A neutral fluorine vacancy defect (v_{F}) (next to 1 Ca, 8 F, 1 Na and 2 Y) in YCaNaF6 (P3, trigonal) (simulation box of 27 atoms) was studied in DD-RSH-CAM, where its calculated widest gap near the Fermi level equals 8.214 eV, its calculated gap between filled and empty levels equals 3.684 eV, its net spin moment of the cell equals 1 μB and its largest spin moment on one atom equals 0.150 μB.
Strontium-site silver (Ag_{Sr}) in Ta2SrO6 (Pnma, orthorhombic) (1/4 substitution) was studied in HISS, where its calculated widest gap near the Fermi level equals 2.578 eV, its calculated gap between filled and empty levels equals 2.172 eV, its net spin moment of the cell equals 1 μB and its largest spin moment on one atom equals 0.572 μB. Experimentally, undoped Ta2SrO6 (Pnma) has a band gap of 4.4 eV (powder, diffuse-reflection absorption spectroscopy).